With r2SCAN meta-GGA, we obtain for the Ti13Ga3B20(0001) surface [P-3m1] a surface energy of 2.08 J/m². With PBEsol+DMFT at 600 K with no U on the anions, paramagnetic, we obtain for calcite-type VBO3 [R-3c] (double counting: following, bands: pbesol, kelvin: 600) a paramagnet's gap by DMFT of 0.8 eV, a paramagnet's largest lasting local moment along one axis by DMFT of 1.98 μB and a largest instantaneous local moment along one axis by DMFT of 2.21 μB. Calculations on RbBeNbO4 [Pna21] with HSE06 hybrid DFT yield a computed least direct gap of 6.18 eV. With r2SCAN meta-GGA, we obtain for BaCa2MnPHF4 [P4/nmm] a largest atomic moment of 3.67 μB, a magnetisation of 0.00 T and a lead of parallel spins over the best other order of -578 meV per magnetic atom. With r2SCAN+rVV10, we obtain for Mg3O2Se [Cmc21] a computed least direct gap of 3.34 eV. With r2SCAN meta-GGA, we obtain for the (110) surface of BeSc2SiO6 [P21/c] a surface energy of 0.88 J/m². Calculations on Ti11B18C2 [R-3m] with r2SCAN meta-GGA yield a bulk modulus of 260 GPa. Calculations on Cu4SnTe4 [P1] with r2SCAN+rVV10 yield a volume of 25.2 Å³ per atom. Calculations on Mn3CrO2F4 [Ibca] with r2SCAN+U yield a net moment of 0.10 μB per atom. Calculations on Mg5Se3S2 [I4/mmm] with r2SCAN+rVV10 yield a density of 3.01 g/cm³, an energy above competing phases of 210 meV/atom and a cohesive energy of 3.69 eV/atom. Calculations on Ti4O5N [I212121] (double counting: fixed, bands: r2scan, kelvin: 600) with r2SCAN+DMFT at 600 K with a fixed double counting yield a magnetic ions' share of the states at the poorer edge of the gap by DMFT, taken as 0 if there is no gap or a wide band sets it of 0.00 %. Calculations on SrAu4S3 [P-1] with r2SCAN meta-GGA yield a net moment of 0.00 μB per atom. With the RPA on the bulk modulus (on r2SCAN's orbitals), we obtain for Y2Rh3AuHg2 [Cmmm] a bulk modulus by the RPA of 136 GPa. With r2SCAN+DMFT at 600 K, we obtain for MnV11N6H2 [Cm] (double counting: following, bands: r2scan, kelvin: 600) a magnetic ions' share of the states at the poorer edge of the gap by DMFT, taken as 0 if there is no gap or a wide band sets it of 0.00 %. With HSEsol, we obtain for Na4Li8Sn3Te12 [C2] a computed least direct gap of 1.20 eV, a density of 4.06 g/cm³ and an energy above competing phases of 83 meV/atom. Calculations on ScTi9N9 [P-1] with r2SCAN meta-GGA yield a volume of 10.1 Å³ per atom. With r2SCAN meta-GGA, we obtain for HfNbMn2 [Fm-3m] (non-spin-polarized) a volume of 14.8 Å³ per atom. With r2SCAN meta-GGA, we obtain for CoVWN4 [I-4] a net moment of 0.29 μB per atom. With r2SCAN+U, we obtain for Fe9F31 [P-3m1] a largest atomic moment of 4.10 μB, a magnetisation of 0.00 T and a lead of parallel spins over the best other order of -166 meV per magnetic atom. With r2SCAN meta-GGA, we obtain for BaMnRuH6 [Cc] a volume of 11.4 Å³ per atom. Calculations on Ba2MnF7 [C2/c] with r2SCAN+U yield a largest atomic moment of 3.26 μB and a lead of parallel spins over the best other order of -19 meV per magnetic atom. With r2SCAN+U, we obtain for CsCr2OsO6 [P312] a density of 5.26 g/cm³ and an energy above competing phases of 16 meV/atom. With r2SCAN+rVV10, we obtain for HfGeTe3 [Pnma] a volume of 31.7 Å³ per atom. Calculations on the CoNi6Ga(100) surface [P4/mmm] with r2SCAN meta-GGA yield a work function of 4.63 eV. Calculations on Cs8TeSe3 [Pm] with r2SCAN meta-GGA yield a bulk modulus of 12 GPa. Calculations on BaMn2Cr2F12 [Pn-3m] with r2SCAN meta-GGA yield a largest atomic moment of 4.20 μB, a magnetisation of 0.72 T and a lead of parallel spins over the best other order of 10.8 meV per magnetic atom. With r2SCAN meta-GGA, we obtain for the (103) surface of MnCoB [Fmmm] a work function of 4.66 eV. With r2SCAN meta-GGA, we obtain for YMgRu3Zn [R3m] an energy of formation of -0.18 eV per atom. With r2SCAN meta-GGA, we obtain for Fe4In2O9 [P-3c1] an energy of formation of -1.67 eV per atom. With r2SCAN+rVV10, we obtain for Ni4Bi2S [P-1] a computed band gap of 0.00 eV. Calculations on α-sodium ferrite [R-3m] with r2SCAN+U+rVV10 yield a net moment of 0.00 μB per atom. Experiment gives it a saturation moment per atom of 1.25 μB (in a saturating field, pulsed-field magnetization to 25 T). With r2SCAN meta-GGA, we obtain for AgCd2AlO4 [I-42m] an energy of formation of -1.63 eV per atom.